Calculated properties

DFT-LDA run on zinc-blende ZnTe finished: cell volume per atom = 27 Å^3/atom [measured: volume = 28.08 Å³/atom (diffraction)]
HSE run on CaMg2Pd2 in I4/mmm, no. 139 finished: cell volume per atom = 21 Å^3/atom
HISS run on Mg2Hg2SSe3 in P3m1, no. 156 finished: cell volume per atom = 27 Å^3/atom
r²SCAN run on HfPt2O6 in P-31m, no. 162 finished: cell volume per atom = 11 Å^3/atom
GGA-PBEsol run on GePtS3Se in C2/m finished: cell volume per atom = 20 Å^3/atom
GGA-PBEsol run on ZrPd2In in Fm-3m finished: cell volume per atom = 17 Å^3/atom
r²SCAN+SOC run on SrAuSn in P4/nmm, no. 129 finished: cell volume per atom = 28 Å^3/atom [measured: SrAuSn (Pnma): volume = 25.91 Å³/atom (diffraction)]
r²SCAN run on HfZr3Ge2N2 in P3m1 finished: cell volume per atom = 16 Å^3/atom